Task: estimate the r²SCAN result for TaIrGe (P-62m).
Answer: theoretical bandgap energy 0.00 eV
Experiment gives TaIrGe (cubic half-Heusler (LiAlSi-type), F-43m) a band gap of 1.64 eV (ceramic, 300 K, UV-vis diffuse reflectance).

Q: What does HSE give for Sn₂Mg (P-62m) (constrained to the MgIn₂ lattice)?
A: The theoretical bandgap energy is 0.00 eV.

Q: What does r²SCAN give for Cs2KRbPt2C4 (Cm) (-1% biaxial strain in the (010) plane)?
A: The theoretical bandgap energy is 1.24 eV.

Q: What does GW (G0W0 from r2SCAN) give for Li₄KCs₃O₄ (P1)?
A: The theoretical bandgap energy is 3.09 eV.

Q: What does rev-vdW-DF2 give for Al₃Ti (Pmmm)?
A: The theoretical bandgap energy is 0.00 eV.
As measured, Al3Ti (phase not stated) has a band gap of 0 eV (metallic, no gap).

Q: What does GGA-PBEsol give for AlZnMg₄ (I422)?
A: The theoretical bandgap energy is 0.00 eV.

Task: estimate the HISS result for AlGa₄As₃Sb₂ (R3m).
Answer: theoretical bandgap energy 0.75 eV

Task: estimate the HSE result for BeAg2GeTe3Se (P1) (+1.5% biaxial strain in the (001) plane).
Answer: theoretical bandgap energy 1.25 eV

Task: estimate the HSE result for Ag₃RbSe₂ (P-3m1).
Answer: theoretical bandgap energy 2.57 eV

Q: What does HSE give for Li2PdAl (F-43m) (on the lattice of Li2AgAl)?
A: The theoretical bandgap energy is 0.00 eV.

Q: What does DFT-LDA give for Li2Tl2SSe3 (C2)?
A: The theoretical bandgap energy is 0.80 eV.

Task: estimate the GGA-PBEsol result for In₄NiRh₂ (I4/mmm).
Answer: theoretical bandgap energy 0.00 eV